1. tetragonal La2ScAlO6 (lanthanum scandium aluminum oxide) (P4/mmm): DFT-PBE hole mass (harmonic mean over directions) 0.769 m_e
2. trigonal SSe2Zn3 (P3m1): LDA (VWN) computed smallest direct gap 1.219 eV
3. C15 Co2Ti (Fd-3m): MACE-MPA-0 (machine-learned potential) volume 12.5 Å³/atom; vs lab value: volume 12.55 Å³/atom (diffraction)
4. BaSrGa4Te8 (C2): r²SCAN+D3(BJ) computed band gap 0.41 eV
5. magnetite (ferrosoferric oxide) (Fd-3m), uniaxial strain ∥ [001]: +1%: DFT (LDA) density of states within about 0.4 eV of the Fermi level 0.533 states/eV per atom, spin polarisation near the Fermi level -60.29 %, largest spin moment on one atom 3.416 μB; vs lab value: unstrained Fe3O4 (Fd-3m): ordered moment 3.6 μB (single crystal, for Fe, 298 K, B (octahedral) site, possibly 1.2% Ti, room temperature uncertain)
6. trigonal C4GeSi3 (P3m1): DFT-PBEsol lattice constant a 3.114 Å, lattice constant c 10.20 Å, density 3.973 g/cm³, mean distance to the nearest neighbour 1.894 Å, shortest distance from Ge to its first shell of neighbours 1.931 Å, longest distance from Ge to its first shell of neighbours 1.990 Å
7. rhombohedral BrF2Na (R-3m): HSE06@PBE computed smallest direct gap 4.753 eV
8. rhombohedral Mn2Ag4GaPb intermetallic (R-3m): WC net moment 1.06 μB/atom